DFT results

1. Cs2Ti3MnO9 (space group C2/m, #12): PBE+U largest spin moment on one atom 3.090 μB
2. Ti3CrMo2N6 (space group P-6, #174), -0.75% biaxial strain parallel to (0001): SevenNet-0 (machine-learned potential) volume 11 Å³/atom
3. AgRhPtBi (space group F-43m, #216): MACE-MPA-0 (machine-learned potential) lowest optical phonon at the zone centre (negative if imaginary) 80.41 cm⁻¹
4. Si5GeN8 (space group Cc), -0.8% uniaxial strain along [100]: DFT-r2SCAN electron effective mass 0.50 m_e
5. ZrVW (space group Imma, #74), -1% biaxial strain parallel to (001): PET-MAD-S 1.6 (machine-learned potential) volume 17 Å³/atom
6. Y2PdInGe4 (space group P4/mmm, #123): DFT-PBEsol calculated band gap 0.0 eV
7. Nb2Mo2CP3 (space group P3m1, #156): vdW-DF formation energy -0.5 eV/atom
8. NiCu7 (space group C2/m), -1.2% biaxial strain in the (001) plane: DFT-r2SCAN calculated band gap 0.0 eV
9. In2GaAlN4 (space group Cm, #8), -0.75% axial strain in the [100] direction: DFT-PBEsol lattice constant a 11.05 Å, lattice constant b 3.325 Å, lattice constant c 5.768 Å, density 6.079 g/cm³, mean distance to the nearest neighbour 1.960 Å, shortest distance from Al to its first shell of neighbours 1.858 Å
10. CoMo (space group Pm-3m): DFT-PBE (remark: not the ground state) volume 13 Å³/atom
11. CuAl3 (space group Pm-3m, #221): DFT-PBEsol elastic constant C44 30.17 GPa, Poisson's ratio (Hill average) 0.328, longitudinal speed of sound in a polycrystal 6.142 km/s, transverse speed of sound in a polycrystal 3.108 km/s, elastic Debye temperature 422.4 K
12. WReS4, two-dimensional (2D) nanosheet, uniaxial strain of +2% parallel to the shortest primitive vector, no Poisson relaxation: DFT-r2SCAN calculated band gap 0.0 eV
13. TiWCu2S4 (space group P3m1), at 1 GPa: DFT-PBE lattice constant a 3.315 Å, lattice constant c 13.38 Å, density 6.349 g/cm³, mean distance to the nearest neighbour 2.303 Å, mean distance from the Cu site to its first shell of neighbours 2.282 Å
14. SrCdRuO4 (space group I4mm, #107): DFT-HSE06 (remark: doubtful) magnetic moment 0.3 μB/atom
15. Ti2NbTa2C5 (space group R3m), -1% uniaxial strain along [0001]: MACE-MPA-0 (machine-learned potential) energy relative to the unstrained cell 1.562 meV/atom, uniaxial stress, positive in tension -4.622 GPa
16. InAl3As4 (space group Cm, #8), +1% axial strain in the [001] direction: DFT-PBEsol volume 24 Å³/atom
17. δ-tungsten mononitride (space group P-6m2, #187), -0.8% biaxial strain parallel to (0001): DFT-PBEsol strain normal to the (0001) plane 0.525 %
18. AgAuB4C4 (space group P2/m, #10): DFT-PBE formation energy 0.3 eV/atom
19. Ti3Si5C8 (space group P-4, #81): DFT-PBEsol calculated smallest direct gap 0.935 eV
20. AuIn2Sb2 (space group C2/c, #15): PET-OMat-S (machine-learned potential) volume 26 Å³/atom
21. rock salt niobium monocarbide: optB86b-vdW volume 11 Å³/atom [observed: volume = 11.16 Å³/atom (diffraction)]
22. HfZr3N4 (space group C2/m, #12), uniaxially strained by +2.4% along [010], zero transverse strain: LAK density of states within about 0.2 eV of the Fermi level 0.314 states/eV per atom
23. Zr2Br5Cl3 (space group P1, #1): GLLB-SC calculated band gap 4.8 eV
24. palladium monosilicide (space group P2_13, #198): DFT-r2SCAN density of states within about 0.2 eV of the Fermi level 0.294 states/eV per atom
25. lanthanum ferrite (space group Pnma, #62), +2.25% biaxial strain in (010), no Poisson relaxation: DFT-PBEsol density of states within about 0.4 eV of the Fermi level 0.550 states/eV per atom, spin polarisation near the Fermi level -56.57 %, largest spin moment on one atom 2.805 μB, mean in-plane stress, positive in tension 6.835 GPa [observed: unstrained LaFeO3 (Pnma): ordered moment = 4.6 μB (for Fe)]
26. HfTiTa2Nb2C6 (space group P3m1, #156), +2.4% axial strain in the [0001] direction: DFT-PBEsol density of states within about 0.4 eV of the Fermi level 0.311 states/eV per atom, energy relative to the unstrained cell 9.019 meV/atom, uniaxial stress, positive in tension 10.95 GPa
27. Co2NiSi6 (space group Immm): LDA+SOC density of states within about 0.2 eV of the Fermi level 0.234 states/eV per atom
28. ZrCrN2 (space group P4/mmm, #123): DFT-PBEsol volume 11 Å³/atom
29. BaSrO2 (space group P4/mmm, #123), pressure: 12 GPa: AM05 volume 17 Å³/atom
30. MoTaS4 (space group P-6m2): PBE+D3(BJ) density 6.218 g/cm³, mean distance to the nearest neighbour 2.433 Å, lattice constant a 3.227 Å, lattice constant c 12.00 Å, mean distance from the Ta site to its 6 nearest neighbours 2.450 Å
31. LiSrLaNb3O9 (space group P3m1, #156): DFT-PBE density 5.516 g/cm³, mean distance to the nearest neighbour 2.122 Å, lattice constant a 5.691 Å, lattice constant c 7.043 Å, mean distance from the Nb site to its 6 nearest neighbours 2.021 Å
32. MnFePtCo5 (space group Pmmm, #47), +1% axial strain in the [010] direction: MACE-MPA-0 (machine-learned potential) volume 12 Å³/atom